First-principles data

[vdW-DF2] cubic yttrium trifluoride (Pm-3m): theoretical band gap = 6.90 eV
[MACE-MPA-0 (machine-learned potential)] orthorhombic ordered CrZr0.5Ti0.5N2 (Pmm2), ε_[010] = +1%, uniaxial: energy relative to the unstrained cell = 0.939 meV/atom, uniaxial stress, positive in tension = 3.053 GPa
[PBEsol+D3(BJ)] hexagonal CdGa2SnO6 (P-6m2): density of states within about 0.2 eV of the Fermi level = 0.100 states/eV per atom
[DFT-PBEsol] cubic Y2Mn2S7 (Fd-3m), ferromagnetic: formation energy = -1.20 eV per atom
[optB86b-vdW] cubic AuLi (Pm-3m), fixed PdLi cell: density of states within about 0.2 eV of the Fermi level = 0.265 states/eV per atom
[DFT-r2SCAN] orthorhombic Co3NiSi8 (Cmmm), ε_[010] = +1%, uniaxial: volume = 12.6 Å³ per atom
[DFT-r2SCAN] SnZrSe4 (I-4): lattice constant a = 6.022 Å, lattice constant c = 10.90 Å, density = 4.420 g/cm³, mean distance to the nearest neighbour = 2.547 Å, shortest distance from Se to its first shell of neighbours = 2.547 Å, longest distance from Se to its first shell of neighbours = 2.550 Å
[MACE-MPA-0 (machine-learned potential)] tetragonal Pb2ZrRuO6 (P4/mmm): lowest optical phonon at the zone centre (negative if imaginary) = -119.1 cm⁻¹
[SevenNet-l3i5 (machine-learned potential)] L10 NiFe (P4/mmm), +1% biaxial strain in the (001) plane (remark: without LO-TO splitting): highest zone-center phonon = 240 cm⁻¹
[PW91] orthorhombic Mn2Co2N (Cmmm): theoretical band gap = 0.00 eV
[DFT-PBE] alpha-quartz GeO2 (P3221): formation energy = -1.56 eV per atom; vs expt.: formation enthalpy = -131.7 kcal/mol (quartz type)
[PBE+D3(BJ)] monoclinic ordered Mg0.5Zn0.5I2 (P2/m) (remark: without LO-TO splitting): highest zone-center phonon = 248 cm⁻¹
[SevenNet-l3i5 (machine-learned potential)] Ce2NAs (P3m1): formation energy = -1.03 eV per atom
[DFT-PBE] tetragonal Nb4N5 (I4/m), (100) plane strained biaxially by -4.5%: lattice constant c = 4.098 Å, density = 7.661 g/cm³, mean distance to the nearest neighbour = 2.049 Å, shortest distance from N to its first shell of neighbours = 2.031 Å, longest distance from N to its first shell of neighbours = 2.273 Å, strain normal to the (100) plane = 3.003 %; vs expt.: unstrained Nb4N5 (I4/m): a = 6.873, c = 4.298 Å (diffraction)
[AM05] orthorhombic GeTiO4 (Cmmm), fixed GeSiO4 cell: theoretical band gap = 1.52 eV
[DFT (LDA)] ZnSiN2 (R3m): theoretical smallest direct gap = 1.162 eV
[DFT (LDA)] Pb2HfTiO6 (P4/mmm), at 2.5 GPa: volume = 12.5 Å³ per atom
[GW (G₀W₀@PBE)] corundum (aluminium oxide), (0001) plane strained biaxially by -2.4%: theoretical band gap = 9.06 eV; vs expt.: unstrained Al2O3 (corundum, R-3c): band gap = 9.1 eV (300 K, normal-incidence specular reflectance)
[rev-vdW-DF2] hexagonal WSnSe4 (P-6m2) (remark: without LO-TO splitting): highest zone-center phonon = 272 cm⁻¹
[MACE-MPA-0 (machine-learned potential)] trigonal Pd3CoSe2Te2 (P3m1): lowest optical phonon at the zone centre (negative if imaginary) = 13.55 cm⁻¹
[DFT-PBEsol] monoclinic yttrium monoaluminate (Cm): electron effective mass = 0.40 electron masses
[LAK] monoclinic Zr3SiO8 (P2/m): theoretical smallest direct gap = 3.334 eV
[DFT-r2SCAN] MoReSe4, sheet: density of states within about 0.2 eV of the Fermi level = 0.464 states/eV per atom
[rev-vdW-DF2] Mg3GeO4 (Cm), +1.5% biaxial strain in the (010) plane: volume = 11.1 Å³ per atom
[DFT-PBEsol] monoclinic ordered Sn0.125Si0.875 (Pm), (001) plane strained biaxially by -0.5%: volume = 21.4 Å³ per atom
[PET-OMat-S (machine-learned potential)] tetragonal IrNiAs (P4/nmm): volume = 13.6 Å³ per atom
[DFT-r2SCAN] MgTiO3 (R3m): electron effective mass = 0.47 electron masses
[DFT-PBEsol] La3TiAl2O9 (P4/mmm): density of states within about 0.4 eV of the Fermi level = 0.191 states/eV per atom, spin polarisation near the Fermi level = 25.83 %, largest spin moment on one atom = 0.463 μB
[DFT (LDA)] AgCu2Sn (Pm): theoretical band gap = 0.00 eV
[DFT-PBE] Ru2Nb3C2N3 (Amm2), on the lattice of Ta2Nb3C2N3: mean distance to the nearest neighbour = 2.227 Å, mean distance from the Ru site to its 6 nearest neighbours = 2.237 Å
[DFT-PBEsol] tetragonal La2CoSiO6 (P4/mmm): density of states within about 0.2 eV of the Fermi level = 0.240 states/eV per atom, spin polarisation near the Fermi level = -71.82 %, largest spin moment on one atom = 1.418 μB
[r2SCAN+SOC] cubic Y3ScRh4 (Im-3m): density of states within about 0.2 eV of the Fermi level = 0.425 states/eV per atom